Calculated properties

When TiHfCN (P4/mmm) is calculated with RPBE, the calculated energy gap is 0.00 eV.
When SnSi (F-43m) is calculated with revPBE, the V/N is 28.3 Å³/atom.
We ran vdW-DF-C09 on YSc$_3$B$_8$ (P6/mmm) and found that its N(E) within ~0.4 eV of E$_F$ is 0.314 states/eV per atom.
When the TiMoN$_2$ (10-10) surface (P-3m1) (4.9 Å thick layer) is calculated with PET-OMat-S (machine-learned potential), the surface energy σ is 1.51 J/m².
We ran DFT (PBEsol) on K$_4$I$_3$Cl (Im-3m) and found that its ρ is 3.364 g/cm3, its average nearest-neighbour interatomic distance is 3.580 Å, its cell parameter a is 8.268 Å and its average distance from I to its 8 nearest neighbors is 3.580 Å.
When a Mo$_\text{Re}$ center in TaRe (Cmmm) (1 out of 16) is calculated with DFT (PBE), the cell parameter a is 3.199 Å, the cell parameter along the b axis is 4.590 Å, the cell length c is 4.474 Å, the average distance from the dopant site to its 8 nearest neighbors is 2.777 Å and the relative change in volume per atom is 0.159 %.
We ran WC on a B$_\text{N}$ center (site 2 of 2) in Hf$_4$CN$_3$ (I4/mmm) (6.67% B-doped) and found that its N(E) within ~0.4 eV of E$_F$ is 0.233 states/eV per atom.
We ran MACE-MPA-0 (machine-learned potential) on FeCoB (Ima2) and found that its Voigt–Reuss–Hill shear modulus is 150.3 GPa and its aggregate Young's modulus Y (VRH) is 372.9 GPa.
We ran DFT (PBE) on the (010) surface of SnGeS2 (Cm) (4.0 Å film) and found that its average nearest-neighbour interatomic distance is 2.500 Å, its geometric slab thickness excluding atomic radii is 2.186 Å and its shortest nearest-neighbor distance is 2.453 Å.
We ran DFT (PBEsol) on YIn$_2$AlO$_6$ (R3) and found that its formation energy from the elements is -2.47 eV atom⁻¹.
When the Fe$_2$Co$_2$PtNi (010) surface (Amm2) (3.6 Å thick layer) is calculated with DFT (PBEsol), the average nearest-neighbour interatomic distance is 2.411 Å, the geometric slab thickness excluding atomic radii is 2.280 Å and the shortest nearest-neighbor distance is 2.378 Å.
When the Ca$_2$Sb (100) surface (I4/mmm) (7.1 Å thick layer) is calculated with DFT (PBEsol), the average nearest-neighbour interatomic distance is 3.167 Å, the geometric slab thickness excluding atomic radii is 5.842 Å and the shortest nearest-neighbor distance is 3.031 Å.
When the zinc-blende CdTe (110) surface (F-43m) (11.7 Å thick layer) is calculated with hybrid DFT (HSE06), the IP is 5.77 eV. When it is measured, the ionisation energy is 5.78 eV ((110) face).
When the (001) surface of AlN (Fm-3m) (8.1 Å film) is calculated with DFT (r2SCAN), the IP is 4.96 eV. Experiment gives AlN (P63mc) an ionisation energy of 9.5 eV (air-exposed epitaxial film, unchanged after sputter and anneal, synchrotron ARUPS).
We ran DFT (PBE) on MgZnSi2O6 (R3) and found that its mean electronic dielectric constant ε$_∞$ is 3.589, its direction-averaged n(0) is 1.895 and its n$_e$ − n$_o$ is -0.016.
We ran DFT (PBE) on a Zn$_\text{In}$ center in InBSb$_2$ (P-4m2) (12.5% Zn-doped) and found that its N(E) within ~0.4 eV of E$_F$ is 0.181 states/eV per atom.